Computed values

With PET-OMAD-S (machine-learned potential), we obtain for MgCu2GeTeSe3 (Cm) a mean atomic volume of 23.6 Å³/atom.

Calculations on ordered Si<sub>0.5</sub>Ge<sub>0.25</sub>Sn<sub>0.25</sub> (Fmm2) (at 1 GPa) with GFN1-xTB (tight binding) yield a mean atomic volume of 25.6 Å³/atom.

Calculations on CSi9 (R3m) with r²SCAN yield a mean atomic volume of 18.2 Å³/atom.

With HSE, we obtain for omega-Nb a mean atomic volume of 18.2 Å³/atom. In the lab, Nb (Im-3m) shows a volume of 18.07 Å³/atom (diffraction).